Calculated properties

Formula & Space group & Case & Method & V/N [Å3/atom] & measured \\
\hline
GdSnN & P4/nmm & - & HSE06 hybrid DFT & 23.0 & - \\
ordered Sn$_{0.25}$Si$_{0.125}$Ge$_{0.625}$ & Cm & (001) biaxial strain, ε = +2% & r2SCAN meta-GGA & 25.9 & - \\
WS$_3$ & P6/mmm & - & HSE12s+SOC & 27.1 & - \\
Co$_2$ZrGe$_2$ & I4/mmm & (110) biaxial strain, ε = +1.6% & PET-OMat-S (machine-learned potential) & 15.0 & - \\
MgZn$_3$Zr$_4$Rh$_4$ & I4mm & uniaxial strain ε = -2.4% along [001] & HSE06 hybrid DFT & 16.5 & - \\
TiGe2 & I4/mmm & - & SevenNet-0 (machine-learned potential) & 16.4 & TiGe2 (Fddd): volume 15.97 Å³/atom (diffraction) \\
Ti$_3$ZnCo$_2$ & P4/mmm & - & DFT (PBEsol) & 13.4 & - \\
TiW & P4/nmm & - & rSCAN & 16.3 & - \\
InMoO4F & C2/m & -1.5% uniaxial strain along [001] & PET-OMat-S (machine-learned potential) & 17.9 & - \\
La$_2$PdCuGe$_2$ & P$\bar{6}$m2 & - & PET-OMat-S (machine-learned potential) & 22.8 & - \\
WRu$_2$Zn & Fm$\bar{3}$m & - & r2SCAN meta-GGA & 14.0 & - \\
TaVAl$_2$ & P4/mmm & - & DFT-LDA & 14.8 & - \\
rock-salt CdS & Fm-3m & +0.5% uniaxial strain along [111] & DFT (PBEsol) & 19.8 & unstrained CdS (F-43m): volume 24.81 Å³/atom (diffraction) \\
TeSe$_2$ & C2 & - & HSE06+D3(BJ) & 26.7 & - \\
V$_4$InC$_2$As & P$\bar{6}$m2 & - & DFT (PBEsol) & 12.2 & - \\
tetragonal ZrOS & P4/nmm & - & r2SCAN meta-GGA & 13.8 & ZrOS (P213): volume 15.40 Å³/atom (diffraction) \\
MgSe & P4$_2$/mnm & (100) biaxial strain, ε = +0.8% & PBEsol+D4 & 25.9 & - \\
MoAu$_2$ & C2/c & - & r2SCAN+rVV10 & 16.5 & - \\
NbNi$_2$ & P6/mmm & at p = 12 GPa & PET-OMAD-S (machine-learned potential) & 12.0 & - \\
beta-Nb$_2$N & - & - & DFT-LDA & 13.0 & - \\
NaLiTiF$_6$ & P312 & - & r2SCAN meta-GGA & 11.4 & - \\
ZnGaAlO4 & I-4 & - & r2SCAN meta-GGA & 12.4 & - \\
BiSI & C2/m & - & rVV10 & 32.1 & BiSI (Pnma): volume 29.62 Å³/atom (diffraction) \\
LiNbO3-type ZnTiO$_3$ & - & (0001) biaxial strain, ε = -3% & MACE-MPA-0 (machine-learned potential) & 10.3 & - \\